DFT results

| Formula | Symmetry | Case | Functional | Remark | Result | experiment |
|---|---|---|---|---|---|---|
| HfTaC2 | R-3m | - | GGA-PBE | - | density of states within about 0.2 eV of the Fermi level 0.273 states/eV per atom; mean Fermi velocity 7.595 10⁵ m/s | - |
| Fe2CoNi(001) | No. 63 | t_film = 8.2 Å | GGA-PBEsol | - | net magnetic moment 2.01 μB/atom | - |
| TiTaAl2(110) | No. 47 | t_film = 9.3 Å | GGA-PBE | doubtful: it includes the strain energy of another functional's geometry | surface energy 1.79 J/m2 | - |
| ZrSnSe4 | No. 10 | Sb atom occupying a Sn lattice site, (100) biaxial strain ε = -3% ({0001} in hexagonal indices), substitution fraction 1/4 | PBE+D3(BJ) | - | density of states within about 0.4 eV of the Fermi level 0.225 states/eV per atom | - |
| rock-salt NaH(001) | - | t_film = 7.2 Å | HSE06@PBE | - | computed smallest direct gap 5.229 eV | - |
| BaSr3Zr2Sn2O12 | I4mm | - | MACE-MPA-0 (machine-learned potential) | doubtful: the cell and its end members may not have kept one structure | energy of mixing from Ba2ZrSnO6 and Sr2ZrSnO6 in the P4/mmm structure 0.226 meV/atom | - |
| Ga3Se2S | No. 8 | freestanding sheet, 1 layer thick | PBE+D3(BJ) | - | mean electron effective mass 0.19 m_e | - |
| NbVC(11-20) | No. 156 | t_film = 6.0 Å | GGA-PBEsol | - | surface energy 3.42 J/m2 | - |
| Mg4SnGeSi2N8 | No. 1 | neutral Mg vacancy defect (site 2 of 4), calculated in a cell of 32 atoms | GGA-PBEsol | - | net spin moment of the cell 2 μB; largest spin moment on one atom 0.308 μB | - |
| β-HgS | F-43m | (110) surface, 4.2 Å film | r²SCAN+rVV10 | - | ionization energy 5.75 eV | HgS (phase not stated): ionisation energy 5.9 eV (photoelectric threshold) |
| PdSeO3 | No. 11 | - | LDA | - | computed smallest direct gap 1.285 eV | - |
| cuprite Cu2O(111) | - | t_film = 5.0 Å | LDA | - | ionization energy 5.57 eV | ionisation energy 5.54 eV (cuprite, simple cubic, (111) face, 300 K, photoemission with 6 eV laser light) |
| ZrGa3 | No. 139 | Sc atom occupying a Zr lattice site, 1/9 substitution | GGA-PBEsol | - | lattice constant a 3.871 Å; lattice constant c 9.029 Å; mean distance from the doped site to its 12 nearest neighbours 2.889 Å; change in volume per atom 0.034 % | - |
| ordered Mg0.5Zn0.5O(100) | No. 65 | t_film = 11.8 Å | GGA-PBE | - | mean distance to the nearest neighbour 1.935 Å; distance between the film's outermost nuclei 10.79 Å; shortest distance between two atoms 1.911 Å | - |
| NiAg(11-20) | No. 187 | t_film = 4.0 Å | EAM (force field) | - | surface energy 1.31 J/m2 | - |
| TaMoTe4 | P-6m2 | neutral Ta-on-Mo antisite, 24-atom cell, from the pure elements | vdW-DF-C09 | doubtful: it includes the strain energy of another functional's geometry | formation energy -0.25 eV | - |